First-principles data

compound	space group	functional	volume [Å³ per atom]	observed
hcp Dy	P63/mmc	r2SCAN	32.4	volume 31.53 Å³/atom (49 K, diffraction)
SrAuSi₃ (strontium gold silicide)	I4mm, no. 107	r²SCAN0	19.2	-